First-principles data

| compound | symmetry | theory | cell volume per atom [Å³ per atom] | lab value |
|---|---|---|---|---|
| H₂AsPZrO₆ | P3m1 | DFT-LDA | 12.4 | - |
| CsK3H4S4 | R3m | DFT (PBEsol) | 24.6 | - |
| WZr₄ | I4/m | DFT (PBEsol) | 20.7 | - |
| barium triselenide | Cmcm | r2SCAN meta-GGA | 34.3 | BaSe3 (P-421m): volume = 28.15 Å³/atom (diffraction) |